formula & symmetry & case & theory & remark & result & experiment \\
\hline
ZrTi3O8 & P2/m & -3% biaxial strain in the (010) plane & r²SCAN & - & atomic volume 11 Å³ per atom & - \\
Ga4Al3As7 & R3m, no. 160 & 14% unlike-species pairs, R3m ordering & LAK & - & electron band mass 0.14 m_e & - \\
Hg2ZnTe3 & C2, no. 5 & - & PET-OMat-S (machine-learned potential) & - & atomic volume 32 Å³ per atom & - \\
FeCoNi2 & Cm & - & MACE-MPA-0 (machine-learned potential) & without LO-TO splitting & ω_max(Γ) 254 cm-1 & - \\
GeSi5 & Pmma & at 1.5 GPa & PBEsol & - & calculated E_g (direct) 0.586 eV & - \\
Y3Ga2Al3N8 & P3m1 & - & HSE06@PBE & - & calculated E_g (direct) 2.919 eV & - \\
Ta2NbAl9 & C2/m, no. 12 & - & MACE-MPA-0 (machine-learned potential) & - & atomic volume 15 Å³ per atom & - \\
TiO2-II & Pbcn & - & rigid-ion Morse (force field) & - & atomic volume 10 Å³ per atom & TiO2 (P42/mnm): volume = 10.41 Å³/atom (diffraction) \\
HfZrO4 & Pc, no. 7 & biaxially strained by -1.5% in the (001) plane & PBEsol & - & electron band mass 1.98 m_e & - \\
Ca3BN2Br3 & R32, no. 155 & - & PBEsol & - & atomic volume 24 Å³ per atom & - \\
K2Na3Ag3Se4 & Cm, no. 8 & - & AM05 & - & electron band mass 0.26 m_e & - \\
Zr3GeO8 & Pmmm, no. 47 & uniaxially strained by +3% along [010] & rigid-ion Morse (force field) & - & atomic volume 12 Å³ per atom & unstrained Zr3GeO8 (I-42m): volume = 10.91 Å³/atom (diffraction) \\